PBE0 gives KYHf2O6 (P4/mmm) a calculated direct gap E_g,dir of 5.756 eV.
PBEsol gives AlInPSb (#156) (+1.5% isotropic strain within the (11-20) plane) a frequency of the lowest Γ-point optical mode (negative values denote imaginary frequencies) of 48.76 1/cm.
r²SCAN predicts that AlGa4As5 (I-4) has a calculated energy gap of 1.3 eV. In experiments on Al0.2Ga0.8As (alloy, F-43m), the band gap is 1.76 eV (film, low temperature, -400 mV bias, photocurrent onset).
PET-OMAD-S (machine-learned potential) predicts that ordered Ge0.1Si0.9 (#160) has an elastic stiffness c44 of 44.31 GPa, a ν_VRH of 0.258, a Vickers hardness (empirical model) of 7.466 GPa, a longitudinal wave speed c_L in a polycrystal of 7.539 km s⁻¹, a transverse wave speed c_T in a polycrystalline solid of 4.306 km s⁻¹ and a Debye temperature from elastic wave velocities of 522.5 K.
revPBE+D3(BJ) gives K2NaAlF6 (Fm-3m) (+3% biaxial strain in the (110) plane) an atomic volume of 14 Å³ per atom. Experimentally, unstrained K2NaAlF6 (Fm-3m) has a volume of 13.36 Å³/atom (diffraction).
LDA gives Pd4SnTe5Se5 (#156) (-2.25% [1-100] uniaxial strain) a density of electronic states g(E) within roughly 0.4 eV on either side of the Fermi level of 0.494 states/eV per atom.
PBE predicts that Al2Ga2P3As (#8) (+1% [001] uniaxial strain) has a calculated energy gap of 1.1 eV.
PBE predicts that Ti4CN3 (#65) ([001] axis strained by +1.6%, remaining dimensions unchanged) has a calculated energy gap of 0.0 eV.
HSEsol predicts that LaAgTa2O7 (I-4m2) has a calculated direct gap E_g,dir of 2.652 eV.
HSEsol predicts that KH2N (#138) has a calculated energy gap of 3.9 eV.
r²SCAN predicts that ordered Hg0.5Cd0.5Se (#156) has an elastic stiffness c33 of 80.29 GPa, an elastic stiffness c44 of 11.61 GPa, a ν_VRH of 0.375, a longitudinal wave speed c_L in a polycrystal of 3.218 km s⁻¹, a transverse wave speed c_T in a polycrystalline solid of 1.438 km s⁻¹ and a Debye temperature from elastic wave velocities of 156.7 K.
PBE predicts that Pb2HfZrO6 (R3m) (at 1.5 GPa) has an atomic volume of 15 Å³ per atom.
PET-OMat-S (machine-learned potential) gives Cu2InGaO4 (P-3m1) (+2.4% biaxial strain in the (10-10) plane, other dimensions held) a strain energy of 15.39 meV atom⁻¹ and an average in-plane stress (tensile positive) of 7.553 GPa.
PBEsol gives Ti2PtNiSi2 (titanium platinum nickel silicide) (#31) (-0.75% isotropic strain within the (010) plane) a longest Ni bond length in the first coordination shell of 2.885 Å and an ε_⊥ (normal to the (010) plane) of 0.663 %.
LDA gives trigonal Mg3Sb2 (-3% isotropic strain within the (10-10) plane) a strain energy of 12.22 meV atom⁻¹ and an average in-plane stress (tensile positive) of -2.512 GPa.
SevenNet-0 (machine-learned potential) gives VTaCN (#160) a ΔE_f of -0.8 eV per atom.